First-principles data

VO (I4/mmm) (at 2 GPa) was studied in PBE, where its volume per atom equals 9.6 A^3/atom. Experiment gives VO (Fm-3m) at ambient pressure a volume of 8.74 Å³/atom (diffraction). Within PBE, ZrNbCN (R3m) is found to have an electronic density of states near the Fermi level (within about 0.2 eV) of 0.328 states/eV per atom and an avg. Fermi velocity v$_{F}$ of 6.765 10⁵ m/s.